hexagonal InTe in P6̄m2, No. 187, 2D slab, 1 layer by DFT (LDA) → calculated smallest direct gap 1.584 eV; vs measured: InTe (P63/mmc): band gap = 1.8 eV (film, 2 layers, scanning tunnelling spectroscopy)
La₂O₂Bi₂Se₃S, 2D slab by DFT-PBE → formation energy -1.74 eV per atom
Sr2NCl in R-3m, In substituting for Sr, 1 in 14 by DFT-PBE → substitution energy 1.99 eV
rhombohedral BaTiO3 in R3m, neutral Ba vacancy, 35-atom cell by PBEsol+U → largest spin moment on one atom 0.111 μB
rhombohedral In₃Ga₂P₃As₂ in R3m, No. 160, (112̄0) face, 8.2 Å film by DFT (LDA) → ionization energy 5.24 eV
Li2TaNbO6 in R-3, (11-20) surface, 7.7 Å film by DFT-PBE → calculated band gap 2.79 eV
Sn2GeSi in R3m by MACE-MPA-0 (machine-learned potential) → volume 27.8 Å³ per atom
orthorhombic TiO₂ in Pnma, No. 62, (0 0 1) face, 13.5 Å film by DFT-PBEsol → mean distance to the nearest neighbour 1.831 Å, distance between the film's outermost nuclei 12.23 Å, shortest distance between two atoms 1.771 Å
monoclinic MgYLu in C2, No. 5 by RPBE → density of states within about 0.4 eV of the Fermi level 1.280 states/eV per atom
WMoSi₄, (100)-cut slab, about 8 Å thick ({001} on the underlying tetragonal axes), with Al for the outermost Si by DFT (LDA) → density of states within about 0.2 eV of the Fermi level 0.774 states/eV per atom
Zr₃Se₄S₂, 2D slab by GLLB-SC → calculated band gap 1.44 eV
orthorhombic ZrTi₂N₃ in Immm, No. 71 by DFT-PBE → volume 10.5 Å³ per atom
trigonal Li₅In₄ in P3̄m1, No. 164, (112̄0) face, 4.7 Å film by DFT (r2SCAN) → density of states within about 0.2 eV of the Fermi level 0.255 states/eV per atom
orthorhombic HgSO₄ in Pmn2₁, No. 31, (1 0 0) face, 13.1 Å film by DFT-PBEsol → electron affinity 6.02 eV
orthorhombic LiAgF₂ in Pmn2₁, No. 31, (1 1 0) face, 8.5 Å film by DFT-PBE → surface energy 0.19 J/m²
rhombohedral BP in R3m, No. 160, oxygen replacing phosphorus (O_P), 1 in 25 by PBE0 (remark: doubtful) → calculated widest gap near the Fermi level 1.000 eV, calculated gap between filled and empty levels 1.000 eV; vs measured: undoped BP (F-43m): band gap = 2.0 eV (300 K)